PBEsol+DMFT predicts that Cu substituting for Ni in Mg2Ni3As (R-3m) (1 in 12) has a largest lasting moment of a d shell in the paramagnet of 0.059 μB and a largest instantaneous moment of a d shell of 0.938 μB.

DFT-LDA gives Mg2ZrIr3 (Cmmm) (remark: doubtful: it includes the strain energy of another functional's geometry) an energy of formation of -0.6 eV per atom.

r2SCAN meta-GGA predicts that Sb substituting for Te (site 1 of 3) in Pb8Se3Te5 (P2/m) (1 in 10) (remark: doubtful) has a substitution energy of 1.5 eV.

r2SCAN+rVV10 predicts that Y4CoGa3 (Pmm2) has a density of states within about 0.4 eV of the Fermi level of 0.874 states/eV per atom.

r2SCAN meta-GGA gives VCo (Pm-3m) a net moment of 1.0 μB per atom.

HSE06 hybrid DFT predicts that the neutral Vac_Si defect (site 2 of 5) in Ge4Si5C3 (P3m1) (48-atom simulation cell) has a density of states within about 0.4 eV of the Fermi level of 0.127 states/eV per atom.

DFT (PBEsol) predicts that the neutral Vac_Pd defect (site 1 of 4) in Ta2Pd9Au (P4/mmm) (24-atom simulation cell, with respect to the elemental phases) (remark: doubtful) has a defect formation energy of 1.6 eV.

r2SCAN+SOC gives BaCa4Zn(110) (P4/mmm) (thickness t = 5.4 Å) (remark: doubtful) a density of states within about 0.2 eV of the Fermi level of 1.186 states/eV per atom.

rVV10 predicts that Sr2CdO3 (Immm) has a theoretical band gap of 1.8 eV.

r2SCAN meta-GGA predicts that Ca2Mn2VO8 (C2) (remark: doubtful) has a hole mass (harmonic mean over directions) of 2.848 m_e.

HSE06 hybrid DFT gives Ti2NbC2N(100) (I4mm) (thickness t = 9.2 Å) a density of states within about 0.2 eV of the Fermi level of 0.261 states/eV per atom.

MEAM (force field) gives CrFeCo2 (C2/m) a shear modulus (Hill average) of 62.84 GPa, a Young's modulus (Hill average) of 171.0 GPa, a highest zone-centre vibration of the computed cell of 295.6 cm⁻¹, an energy of mixing from CrCo and FeCo in the Pmma structure of -6.535 meV/atom, a Poisson's ratio (Hill average) of 0.360 and a longitudinal speed of sound in a polycrystal of 5.909 km/s.

MACE-MPA-0 (machine-learned potential) gives TaNbMnB4 (Imm2) a lowest optical phonon at the zone centre (negative if imaginary) of 152.9 cm⁻¹.

SCAN+rVV10 gives a 2D sheet of Hf3TiS6Se2 (Cm) (number of layers: 1) an electron affinity of 5.5 eV.

BEEF-vdW predicts that ZrNi2Si2 (I4/mmm) has a density of states within about 0.4 eV of the Fermi level of 0.614 states/eV per atom.

DFT (PBEsol) gives a neutral Zn vacancy (next to 4 S) in Cd4Zn2S5Te (P3m1) (36-atom cell, from the pure elements) a defect formation energy of 3.6 eV.

HSE12 predicts that Cr substituting for Ca in titanite-type CaGe2O5 (C2/c) (1 in 4) has a theoretical widest gap near the Fermi level of 3.282 eV, a theoretical gap between filled and empty levels of 3.282 eV, a net spin moment of the cell of 4 μB and a largest spin moment on one atom of 3.362 μB.

HSE06 hybrid DFT gives the neutral Vac_S defect (site 4 of 5) in CdZn5S5Se (Cm) (36-atom simulation cell) a theoretical widest gap near the Fermi level of 2.288 eV and a theoretical gap between filled and empty levels of 2.288 eV.

r2SCAN+rVV10 gives the Cd_Sb defect in SnSb2Te4 (R-3m) (sublattice concentration 1/8) a substitution energy of -0.5 eV.

PET-MAD-S 1.6 (machine-learned potential) predicts that Ca3Pt2Au(100) (Cmmm) (thickness t = 4.9 Å) has a surface energy of 0.7 J/m².

DFT-LDA gives ordered Cd0.5Hg0.5S(100) (P-4m2) (thickness t = 18.6 Å) a theoretical smallest direct gap of 0.511 eV.

HSE06 hybrid DFT predicts that the neutral Ir_Au defect in ScIrAu2 (P4/mmm) (32-atom simulation cell) has a density of states within about 0.4 eV of the Fermi level of 0.206 states/eV per atom.

HSE06 hybrid DFT gives Lu6In2S7O5 (P1) a theoretical band gap of 3.3 eV.

DFT-LDA predicts that a 2D sheet of 2H-WTe2 (P63/mmc) (number of layers: 1) has an ionization potential of 4.9 eV.

SOGGA gives the neutral Vac_Y defect in YRuGa (P-6m2) (36-atom simulation cell, with respect to the elemental phases) (remark: doubtful: it includes the strain energy of another functional's geometry) a defect formation energy of 4.2 eV.

SevenNet-l3i5+D3(BJ) (machine-learned potential) predicts that the Bi_Si defect (site 1 of 3) in breyite (CaSiO3) (sublattice concentration 1/6) has a substitution energy of 7.3 eV.

HSE06 hybrid DFT predicts that the N_O defect (site 3 of 6) in CsAuI4O12 (C2) (dopant: N, 8.33%) has a theoretical widest gap near the Fermi level of 2.893 eV, a theoretical gap between filled and empty levels of 2.893 eV, a net spin moment of the cell of 1 μB and a largest spin moment on one atom of 0.739 μB. In experiments on undoped CsAuI4O12 (C2), the band gap is 2.6 eV.

r2SCAN+SOC predicts that the (101) surface of Nb4WSi3 (I4/mcm) (11.2 Å film) (remark: doubtful: it includes the strain energy of another functional's geometry) has a surface energy of 2.4 J/m².

OFR2 predicts that HfTiPd4Al2 (P-6m2) has a density of states within about 0.4 eV of the Fermi level of 0.588 states/eV per atom.

TASK gives Ag2AsS3(010) (Imm2) (thickness t = 22.8 Å) a density of states within about 0.2 eV of the Fermi level of 0.327 states/eV per atom.

SCAN predicts that La2InGaO6 (P21/c) (remark: doubtful: it includes the strain energy of another functional's geometry) has an energy of formation of -2.9 eV per atom.

DFT (PBEsol) predicts that Zn3SSeTe(100) (Imm2) (thickness t = 6.1 Å) has an ionization potential of 5.2 eV.